Simulation summary

formula & symmetry & system & method & remark & result & observed \\
\hline
MgSiN & P-3m1 & - & r2SCAN meta-GGA & - & magnetic moment per atom 0.00 μB/atom & - \\
Lu4Te5 & P-1 & - & r2SCAN meta-GGA & - & elastic shear modulus 32 GPa; Young's modulus 80 GPa & - \\
Mn2GeC & P63/mmc & - & r2SCAN meta-GGA & - & elastic shear modulus 96 GPa; Young's modulus 242 GPa & - \\
OsInGa2 & Pmn21 & (210) surface & r2SCAN+rVV10 & - & electron work function 4.42 eV & - \\
TaMnSi (013) surface & Pnma & - & r2SCAN meta-GGA & - & electron work function 4.38 eV & - \\
Y$_{3}$NbO$_{7}$ & P1 & - & HSE06 hybrid DFT & - & computed direct gap E$_{g}$^dir 4.64 eV & - \\
Fe$_{4}$RhPt$_{4}$B & P1 & - & r2SCAN meta-GGA & - & magnetic moment per atom 1.36 μB/atom & - \\
InGa$_{3}$N$_{4}$ & Cm & - & HSE06 hybrid DFT & - & computed direct gap E$_{g}$^dir 2.22 eV; computed band gap including spin-orbit coupling 2.22 eV & InGa3N4 (alloy, P63mc): band gap = 2.55 eV (film, 105 nm, 295 K, optical transmission) \\
Zn$_{8}$Be$_{8}$Ge$_{15}$RuN$_{32}$ & P-4 & - & B3LYP & - & computed band gap including spin-orbit coupling 2.94 eV; D$_{calc}$ 5.50 g/cm3; formation energy with respect to competing phases 78 meV/atom & - \\
Ir2PbSn3Ge2 & P21/c & - & r2SCAN meta-GGA & - & magnetic moment per atom 0.00 μB/atom & - \\
Pt$_{2}$RhSi & Cmcm & - & r2SCAN meta-GGA & with spin-orbit coupling & formation energy with respect to competing phases 53 meV/atom & - \\
CsLaZnTe$_{3}$ & Cmcm & - & r2SCAN meta-GGA & - & magnetic moment per atom 0.00 μB/atom & - \\
NiAl2O4 & Imma & - & r2SCAN+U & - & computed direct gap E$_{g}$^dir 4.03 eV & - \\
Sn(CN$_{2}$)$_{2}$ & Pbcn & - & r2SCAN+rVV10 & - & mean atomic volume 14.1 Å^3/atom & - \\
MnCoPt$_{2}$ & P2/m & - & r2SCAN meta-GGA & - & computed band gap E$_{g}$ 0.00 eV & - \\
1T-MoS$_{2}$ (0001) surface & - & - & r2SCAN+D4 & - & surface energy 0.19 J/m2 & - \\
Ta$_{3}$Nb$_{5}$GaGe$_{7}$As$_{8}$ & Pm & - & r2SCAN meta-GGA & - & compression modulus 153 GPa & - \\
NaSn$_{2}$As$_{2}$ & R-3m & - & DFT-LDA & - & mean atomic volume 24.5 Å^3/atom & volume = 25.55 Å³/atom (diffraction) \\
Rb$_{3}$CrSe$_{4}$ & Pnma & - & r2SCAN+rVV10 & - & maximum magnetic moment on an individual atom 1.36 μB; magnetisation μ$_{0M}$ 0.04 T; magnetic energy difference ΔE = E$_{other}$ − E$_{FM}$ (lowest-energy other order) 9 meV per magnetic atom & - \\
K$_{10}$NaLa$_{9}$H$_{2}$O$_{18}$ (021) surface & C2/m & - & r2SCAN meta-GGA & - & surface energy 0.55 J/m2 & - \\
antifluorite Rb$_{2}$Te & Fm-3m & - & r2SCAN+rVV10 & - & D$_{calc}$ 3.24 g/cm3; formation energy with respect to competing phases 7 meV/atom; E$_{coh}$ 2.57 eV atom⁻¹ & Rb2Te (phase not stated): density = 3.62 g/cm³ (pycnometric) \\
MgNiIn$_{4}$Al$_{4}$F$_{30}$ & P-1 & - & HSE06 hybrid DFT & - & computed band gap E$_{g}$ 3.97 eV & - \\
α-ThC$_{2}$ & - & - & r2SCAN meta-GGA & - & D$_{calc}$ 9.05 g/cm3; formation energy with respect to competing phases -75 meV/atom; E$_{coh}$ 7.44 eV atom⁻¹; total DOS at the Fermi energy 0.34 per eV per atom & density = 8.96 g/cm³ (monoclinic), cohesive energy = 7.35 eV per atom (monoclinic, atomization energy from thermochemical data at 298 K) \\
Sc$_{4}$Ta$_{2}$C$_{4}$O & P-3m1 & - & r2SCAN meta-GGA & - & magnetic moment per atom 0.00 μB/atom & - \\
SbTe$_{2}$ (11-21) surface & P-3m1 & - & r2SCAN+D4 & - & surface energy 0.21 J/m2 & - \\
CsSc$_{17}$Hf$_{5}$Se$_{24}$S$_{12}$ & P2/m & temperature: 1200, phases: crystal & r2SCAN+rVV10 & - & crystal volume V at T = 1200 K from ab initio MD 27.86 Å^3/atom & - \\
GdMg$_{11}$TiSi$_{11}$O$_{36}$ & Pm & - & r2SCAN meta-GGA & - & mean atomic volume 8.5 Å^3/atom & - \\
Zn$_{3}$SbTe$_{2}$ (010) surface & Cc & - & r2SCAN+rVV10 & - & surface energy 0.40 J/m2 & - \\
ZrRhGe & F-43m & - & r2SCAN meta-GGA & - & elastic shear modulus 37 GPa; Young's modulus 102 GPa & - \\
ZnSc$_{2}$Ga$_{2}$O$_{7}$ & P6$_{3}$mc & - & HSE06 hybrid DFT & - & HSE06 bulk modulus 192 GPa; shear modulus (HSE06) 80 GPa; Young's modulus E from the HSE06 hybrid functional 212 GPa & - \\
KLaCu2Sb2S6 & Pmn21 & - & an optimally tuned hybrid (PBE-based, with a spin-orbit correction) & - & min. direct gap minus E$_{g}$ (optimally tuned hybrid DFT) 0.11 eV & - \\
NO2 & P21 & - & r2SCAN+rVV10 & - & magnetic moment per atom 0.00 μB/atom & - \\